Compound & Symmetry & System & Theory & Remark & Result & lab value \\
\hline
cubic bismuth platinate & Fd-3m, #227 & $\mathrm{Cr_{Pt}}$, 1 in 8 & DFT-r2SCAN & doubtful: the moment doesn't fit the electron count, so bands are partly filled on this k-mesh & calculated widest gap near the Fermi level 0.919 eV; calculated gap between filled and empty levels 0.000 eV & - \\
Mg2C & Fm-3m & Pd substituting for Mg, 6.25% Pd & DFT (LDA) & - & calculated widest gap near the Fermi level 1.154 eV; calculated gap between filled and empty levels 0.000 eV & - \\
Sr2Cu2HfSe5 & C2/m & Co substituting for Cu, 16.7% Co & DFT-HSE06 & - & calculated widest gap near the Fermi level 0.756 eV; calculated gap between filled and empty levels 0.756 eV; net spin moment of the cell 2 μB; largest spin moment on one atom 1.974 μB & - \\
monoclinic AgCd$_2$GaS$_2$Se$_2$ & Pm, #6 & $\mathrm{V_{Cd}}^{×}$ (site 2 of 2), 32-atom cell & r2SCAN+D3(BJ) & - & calculated widest gap near the Fermi level 0.281 eV; calculated gap between filled and empty levels 0.048 eV & - \\
monoclinic Zn$_2$SeTe & Cm, #8 & $\mathrm{Br_{Te}}$ (site 2 of 3), 1 in 9 & HLE16 & - & calculated widest gap near the Fermi level 1.940 eV; calculated gap between filled and empty levels 0.000 eV & undoped ZnSe0.5Te0.5 (alloy, F-43m): band gap = 2.12 eV \\
orthorhombic zinc metavanadate & Amm2, #38 & - & DFT-HSE06 & - & calculated widest gap near the Fermi level 3.305 eV; calculated gap between filled and empty levels 3.305 eV & ZnV2O6 (C2/m): band gap = 2.09 eV (powder, diffuse reflectance) \\
orthorhombic Ba$_5$SSe$_4$ & Immm, #71 & $\mathrm{P_{Se}}$ (site 2 of 2), 1 in 20 & r2SCAN0 & doubtful & calculated widest gap near the Fermi level 2.378 eV & - \\
rhombohedral Ca$_4$N$_2$BrI & R-3m, #166 & $\mathrm{O_{Br}}$, 1 in 4 & DFT-r2SCAN & doubtful: the moment doesn't fit the electron count, so bands are partly filled on this k-mesh & calculated widest gap near the Fermi level 2.500 eV; calculated gap between filled and empty levels 0.000 eV & - \\
rhombohedral YCd$_2$SbO$_6$ & R3, #146 & $\mathrm{Sn_{Sb}}$, 1 in 4 & DFT-r2SCAN & - & calculated widest gap near the Fermi level 2.448 eV; calculated gap between filled and empty levels 0.000 eV & - \\
tetragonal MgZn$_2$WN$_4$ & I-42m, #121 & - & DFT-HSE06 & - & calculated widest gap near the Fermi level 3.632 eV; calculated gap between filled and empty levels 3.632 eV & - \\
monoclinic In$_5$GaAl$_2$As$_8$ & Pm, #6 & - & HISS & - & calculated widest gap near the Fermi level 1.228 eV; calculated gap between filled and empty levels 1.228 eV & - \\
monoclinic H$_2$FePO$_5$ & C2/c, #15 & $\mathrm{N_{O}}$ (next to 2 H), 5% N & B3LYP & not the ground state & calculated widest gap near the Fermi level 1.806 eV; calculated gap between filled and empty levels 1.806 eV; net spin moment of the cell 19 μB; largest spin moment on one atom 4.123 μB & - \\
rhombohedral InBiTe$_2$ & R3m, #160 & - & optB86b-vdW & - & calculated widest gap near the Fermi level 0.482 eV; calculated gap between filled and empty levels 0.482 eV & - \\
Si & Ia-3 & Ge substituting for Si, 1 in 64 & M06-SX & doubtful & calculated widest gap near the Fermi level 0.210 eV; calculated gap between filled and empty levels 0.210 eV & undoped Si (BC8, Ia-3): band gap = 0.03 eV (direct) \\
monoclinic In$_5$N$_2$P$_3$ & Cm, #8 & $\mathrm{V_{P}}^{×}$ (site 3 of 3), 30-atom cell & DFT-HSE06 & - & calculated widest gap near the Fermi level 0.759 eV; calculated gap between filled and empty levels 0.000 eV & - \\
monoclinic lanthanum chromate(V) & P2$_1$/c, #14 & $\mathrm{Cl_{O}}$ (site 1 of 4), 1 in 16 & HSE12 & doubtful & calculated widest gap near the Fermi level 2.732 eV & - \\